Computed values

PBEsol run on CsCl-type IrAl finished: cell length a = 2.991 Å, volumetric mass density = 13.61 g/cc, mean NN distance = 2.590 Å; vs measured: a = 2.983 Å (CsCl type), density = 13.709 g/cm³ (X-ray)
PET-OMat-S (machine-learned potential) run on W2RhCo5 in Amm2, orthorhombic, +1% biaxial strain in the (100) plane finished: mean in-plane stress σ_∥ (positive = tensile) = 5.064 GPa
PBE+D3(BJ) run on CdHgCl4 in P-4m2, tetragonal finished: mean atomic volume = 26.3 Å3/atom
PET-OMat-S (machine-learned potential) run on MnRhNiGe in F-43m, cubic (remark: without LO-TO splitting) finished: highest phonon wavenumber at q = 0 (without LO–TO splitting) = 226 cm^-1
PBE run on GaAlAs2 in P3m1 finished: calculated minimum direct band gap = 0.670 eV
rigid-ion Morse (force field) run on ZrGeSi2O8 in C2, monoclinic finished: incompressibility = 3 GPa
PBEsol run on AlScTa2O8 in P2, monoclinic, +3% uniaxial strain along [001] finished: mean atomic volume = 11.0 Å3/atom
PW91 run on Au2Sb in P4/nmm, tetragonal finished: electronic density of states near the Fermi level (within about 0.2 eV) = 0.442 states/eV per atom
rev-vdW-DF2 run on GaB3N2As2 in R3m, rhombohedral, on the lattice of GaB3N2P2 finished: electronic density of states near the Fermi level (within about 0.2 eV) = 0.044 states/eV per atom
LDA run on AlB3N2P2 in P3m1, trigonal, +2.4% biaxial strain in the (0001) plane finished: electronic density of states near the Fermi level (within about 0.2 eV) = 0.189 states/eV per atom
r2SCAN run on GaAl2PAs2 in P3m1, trigonal finished: mean atomic volume = 22.1 Å3/atom
WC run on NaNS2 in Imm2, orthorhombic finished: hole eff. mass (directional harmonic avg.) = 2.540 m_e
PBEsol run on MnNF in Pmn21, orthorhombic, -1% uniaxial strain along [001] finished: cell length a = 2.857 Å, b = 9.649 Å, unit cell dimension c = 4.550 Å, volumetric mass density = 4.657 g/cc, mean NN distance = 1.844 Å, minimum first-shell coordination distance d_min of F = 1.946 Å
HSE03 run on YSc2InN4 in I4/mmm, +2.25% uniaxial strain along [100] finished: calculated minimum direct band gap = 1.508 eV
PBE run on Co in Im-3m finished: electronic density of states near the Fermi level (within about 0.2 eV) = 1.508 states/eV per atom, mean Fermi speed = 3.194 10⁵ m/s, degree of spin polarisation around E_F = -80.70 %, largest local spin magnetic moment μ_spin = 1.746 μB; vs measured: Co (Im-3m): ordered moment = 1.7 μB (film, for Co)
PBE run on B1 lead telluride finished: E_form = -0.40 eV atom⁻¹; vs measured: formation enthalpy = -70.2 kJ/mol (NaCl type (B1), 298 K)
PBE run on GeSiO4 in P63, hexagonal finished: average electron effective mass = 0.55 m_e
PBE run on GaAlAsBi in Pmm2, orthorhombic finished: cell length a = 4.294 Å, b = 4.306 Å, unit cell dimension c = 6.108 Å, volumetric mass density = 5.597 g/cc, mean NN distance = 2.593 Å, minimum first-shell coordination distance d_min of As = 2.540 Å
PBEsol run on CuAu-type NiPt finished: magnetic moment = 0.48 μB/atom; vs measured: NiPt (disordered, Fm-3m): saturation moment per atom = 0.25 μB (disordered, vibrating sample magnetometer)
SevenNet-l3i5 (machine-learned potential) run on LiLaHfZrO6 in I-4 finished: E_form = -3.16 eV atom⁻¹
PBEsol run on Sc2In in P63/mmc finished: mean atomic volume = 22.3 Å3/atom
optB88-vdW run on 1T-TiSSe in P3m1, trigonal finished: minimum optical phonon frequency ω_min at the Γ point (imaginary modes negative) = 118.0 cm^-1
PET-OMat-S (machine-learned potential) run on TiBiAl2O6 in R3, rhombohedral finished: elastic stiffness coefficient c44 = 69.25 GPa, ν_H = 0.292, aggregate compressional wave velocity V_P = 6.478 km/s, isotropic aggregate V_S = 3.512 km/s, Debye temperature Θ_D from the average sound velocity = 530.8 K
PBE run on LaRhSi3 in I4mm, tetragonal finished: mean atomic volume = 18.1 Å3/atom